As measured, unstrained C7H5NO5 (P-1) has a volume of 9.91 Å³/atom (120 K, diffraction). C7H5NO5 (P-1) (under biaxial strain of -0.8% in the (100) plane) was studied in r2SCAN+D3(BJ), where its V/N equals 9.5 Å3/atom.
Cd2SeTe (P4/nmm) was studied in DFT (LDA), where its V/N equals 24.2 Å3/atom.